{"formula": "anatase (titanium dioxide)", "case": "-2% axial strain in the [110] direction", "measured": "unstrained TiO2 (I41/amd): volume 11.37 Å³/atom (298 K, diffraction)", "xc": "GGA-PBEsol", "mean atomic volume [A^3/atom]": 11}
{"formula": "tetragonal silica", "sg": "P4₁2₁2", "case": "4 GPa", "measured": "SiO2 (P42/mnm) at ambient pressure: optical gap 8.75 eV (single crystal, 290 K, optical absorption threshold)", "xc": "PBE+D3(BJ)", "theoretical smallest direct gap [eV]": 5.859}
{"formula": "MgZn3O4", "sg": "Amm2", "measured": "Mg0.25Zn0.75O (alloy, wurtzite, P63mc): band gap 3.8 eV (film, 300 K, optical absorption)", "xc": "PBE0@PBE", "theoretical band gap [eV]": 3.9}
{"formula": "rhombohedral Ga₃BSb₄", "sg": "R3m", "xc": "GGA-PBE", "mean atomic volume [A^3/atom]": 27}
{"formula": "orthorhombic HfZrTi₂Se₈", "sg": "Pmm2", "xc": "GGA-PBEsol", "d_max from Se to its first coordination shell [Å]": 2.695}
{"formula": "rhombohedral arsenic triiodide", "sg": "R3̄", "xc": "PBEsol+D3", "m_h* (harmonic average over directions) [m0]": 1.165}
{"formula": "trigonal SnPt₂Se₆", "sg": "P3̄m1", "xc": "DFT-LDA", "remark": "doubtful: it includes the strain energy of another functional's geometry", "ΔH_f [eV/atom]": -0.4}
{"formula": "hexagonal TaPI", "sg": "P6̄m2", "case": "shear strain of +3% between the [112̄0] and [11̄00] directions", "xc": "r²SCAN+D3(BJ)", "mean NN distance [Å]": 2.612, "d_min(Ta–first shell) [Å]": 2.417, "d_max from Ta to its first coordination shell [Å]": 2.828}
{"formula": "Y2CoAl8", "sg": "P4/mmm", "case": "at 10 GPa", "xc": "rSCAN", "N(E) within ~0.4 eV of E_F [states/eV per atom]": 0.277}
{"formula": "CsCl-type rubidium iodide", "measured": "RbI (rocksalt, Fm-3m): band gap 6.1 eV", "xc": "PW91", "theoretical band gap [eV]": 3.6}
{"formula": "trigonal MgCdZn₈O₁₀", "sg": "P3m1", "case": "+2% axial strain in the [11̄00] direction", "xc": "PBE0@PBE", "theoretical smallest direct gap [eV]": 2.476}
{"formula": "Cs2TeI6", "sg": "Fm-3m", "measured": "optical gap 1.52 eV (optical)", "xc": "HSE06@PBE", "theoretical band gap [eV]": 1.9}